Simulation summary

PbZnBiCl (P-6m2), +2% biaxial strain in the (0001) plane, other dimensions held; LDA; N(E) within ~0.2 eV of EF: 0.276 states/eV per atom
CaZn2Cu3 (Cmmm, No. 65), -3% axial strain in the [100] direction; SCAN (remark: doubtful: the k-mesh, or the interpolation on it, may be too coarse); N(E) within ~0.2 eV of EF: 0.448 states/eV per atom
α-Sn; PBEsol+D3(BJ); N(E) within ~0.2 eV of EF: 0.056 states/eV per atom; G_Hill: 22.08 GPa; E_VRH: 57.04 GPa; elastic stiffness c11: 66.12 GPa; elastic stiffness c12: 35.37 GPa; elastic stiffness c44: 28.15 GPa [lab value: C11 = 69 GPa (cubic, single crystal), C12 = 29.3 GPa (inelastic neutron scattering), C44 = 36.2 GPa (inelastic neutron scattering); Sn (I41/amd): shear modulus = 18 GPa; Sn (tetragonal (white tin), I41/amd): Young's modulus = 53 GPa]
IrCu2Al6 (P2/m, No. 10); MS2; N(E) within ~0.2 eV of EF: 0.327 states/eV per atom